First-principles data

[SCAN+rVV10] tetragonal RbLiZnS₂ in I4̄m2: atomic volume = 21.0 Å3/atom
[r²SCAN] trigonal CdSnBr₆ in P3: atomic volume = 31.4 Å3/atom
[BEEF-vdW] cubic BaBi₂ in Fd3̄m: atomic volume = 38.0 Å3/atom
[GGA-PBEsol] hexagonal ZnWN₂ in P6₃/mmc: formation energy from the elements = -0.41 eV atom⁻¹
[SevenNet-0 (machine-learned potential)] trigonal Cd₄SeTe₃ in P3m1: formation energy from the elements = -0.51 eV atom⁻¹
[HSE] tetragonal LuFe₂CoC in P4/mmm: D(E) averaged from about 0.2 eV below to about 0.2 eV above E_F = 0.311 states/eV per atom, spin polarization near the Fermi level = -75.31 %, largest atomic spin magnetic moment = 2.745 μ_B
[r2SCAN+D3(BJ)] beta-GaSe in P63/mmc, -1% uniaxial strain along [0001]: atomic volume = 24.3 Å3/atom [observed: unstrained GaSe (P63/mmc): volume 24.13 Å³/atom (diffraction)]
[HSE12] wurtzite HgSe: calculated smallest valence-to-conduction band gap at the same k-point = 0.163 eV [observed: HgSe (F-43m): band gap 0.0 eV (zero-gap material)]
[rSCAN] BaRu2GeP in I4mm (remark: doubtful: it includes the strain energy of another functional's geometry): formation energy from the elements = -0.78 eV atom⁻¹
[rev-vdW-DF2] tetragonal CaSn₂Zn₃O₆ in P4mm: formation energy from the elements = -1.53 eV atom⁻¹
[vdW-DF2] orthorhombic MnCoPtNi in Pmmm (remark: doubtful): mean Fermi velocity ⟨v_F⟩ = 2.504 10⁵ m/s
[GGA-PBEsol] cubic Mn₃Sn in Fm3̄m, uniaxial strain ∥ [001]: -4.5%, transverse dimensions constant (remark: not the ground state; doubtful): D(E) averaged from about 0.2 eV below to about 0.2 eV above E_F = 0.716 states/eV per atom, mean Fermi velocity ⟨v_F⟩ = 1.845 10⁵ m/s, spin polarization near the Fermi level = 92.47 %, largest atomic spin magnetic moment = 2.920 μ_B, magnetocrystalline anisotropy energy (positive for an easy axis) = -0.030 meV atom⁻¹, volumetric magnetocrystalline anisotropy K_mc (positive for easy axis, negative for easy plane) = -0.365 MJ/m³ [observed: unstrained Mn3Sn (hexagonal, AB-stacked breathing kagome, P63/mmc): ordered moment 3 μB (for Mn, neutron diffraction)]